DFT results

At the PET-OMat-S (machine-learned potential) level, ZnGePAs in R3m shows a formation energy from the elements of -0.08 eV per atom.

According to AM05, Pd₂GeSi in Pmc2₁ has a DOS near EF (about ±0.4 eV) of 0.295 states/eV per atom.

According to LAK, a neutral Si vacancy (next to 3 Ge and 1 Si) in Si4Ge3Sn in P3m1 (32-atom cell, from the pure elements) (remark: doubtful: it includes the strain energy of another functional's geometry) has a defect formation energy of 2.86 eV.

According to GGA-PBEsol, the (110) surface plane of HfSnS₄ in Imma (7.7 Å slab) has a mean nearest-neighbor separation of 2.439 Å, a z_max − z_min of the slab's atomic positions of 5.891 Å and a shortest interatomic contact of 2.399 Å.

According to MACE-MPA-0 (machine-learned potential), the (101̄0) surface plane of BaCu in P6₃/mmc (11.6 Å slab) has a surface formation energy of 0.46 J/m^2.

According to GGA-PBEsol, the (010) surface of Ga3AlN2P2 in Cm (7.0 Å film) has a surface formation energy of 0.90 J/m^2.

At the GGA-PBE level, Al₂AsN in P4/mmm (remark: doubtful) shows a DOS near EF (about ±0.4 eV) of 0.158 states/eV per atom.

According to LDA, a two-dimensional crystal of PbI₂ (plumbous iodide) in Cmce (4 ML) has an average electron effective mass of 0.24 mₑ.

According to GGA-PBEsol, the (11-20) surface of Cd2PCl in R3m (8.6 Å film) has a CBM depth below vacuum of 4.38 eV.

At the EAM (force field) level, B2 CoFe shows an atomic volume of 11.4 Å³/atom. As measured, it has a volume of 11.66 Å³/atom (diffraction).

According to GGA-PBEsol, a neutral C vacancy (V_C) in MoCrC₂ in P6₃/mmc (32-site supercell, all Δμ = 0 relative to the elemental phases) has a defect formation energy of 1.25 eV.

At the GGA-PBE level, the (112̄0) surface plane of CdNiO₂ in P3m1 (4.9 Å slab) (remark: doubtful: it includes the strain energy of another functional's geometry) shows a surface formation energy of 0.66 J/m^2.

According to PET-OMat-S (machine-learned potential), a two-dimensional crystal of NiPSe₂S (remark: not the ground state; doubtful: the cell and its end members may not have kept one structure) has a ΔE_mix vs. isostructural 2D NiPS₃ and 2D NiPSe₃ of 7.463 meV atom⁻¹.

According to GGA-PBE, P substituting for Si (site 3 of 5) in Si5C4Ge in Cm (1 in 15) has a DOS near EF (about ±0.4 eV) of 0.134 states/eV per atom.

At the GGA-PBE level, the (110) surface plane of fluorite-type cobalt disilicide in Fm3̄m (11.4 Å slab) shows a surface formation energy of 1.68 J/m^2.

According to GGA-PBE, the (100) surface of GeSiN2O in P21 (9.7 Å film) has a mean nearest-neighbor separation of 1.691 Å and a z_max − z_min of the slab's atomic positions of 8.142 Å.

At the GGA-PBE level, the (110) surface of CuSnAs2 in I-42d (6.2 Å film) shows an E_vac − EF of 4.81 eV.

According to vdW-DF-cx, the (112̄0) surface plane of TiRh in R3̄m (5.9 Å slab) has a DOS near EF (about ±0.2 eV) of 1.028 states/eV per atom.

At the RPBE level, a neutral Cl vacancy (V_Cl) (site 1 of 3) in Na₆Cl₅Br in C2/m (36-site supercell, all Δμ = 0 relative to the elemental phases) (remark: doubtful: it includes the strain energy of another functional's geometry) shows a defect formation energy of 4.27 eV.

According to RPBE, the (110) surface plane of Ni₂GeSi in Pmm2 (4.6 Å slab) has a DOS near EF (about ±0.2 eV) of 0.405 states/eV per atom.

At the r2SCAN+rVV10 level, a neutral interstitial He atom (Heᵢ) in δ3-molybdenum mononitride (periodic cell with 32 atoms) shows a DOS near EF (about ±0.4 eV) of 0.322 states/eV per atom.

According to GGA-PBEsol, the (001) surface plane of rock-salt cerium monotelluride (12.5 Å slab) has a surface formation energy of 0.52 J/m^2.

According to SevenNet-l3i5 (machine-learned potential), neutral antisite N on the Ge sublattice (N_Ge) in SnGeSiN₄ in P2₁/m (28-site supercell, all Δμ = 0 relative to the elemental phases) has a defect formation energy of 6.69 eV.

According to PBE+D3(BJ), a Ti-on-Nb substitution (Ti_Nb) in LuNbSe₄ in P6̄m2 (-1% biaxial strain in the (0001) plane, 1/4 doping) has a substitutional energy of -0.30 eV.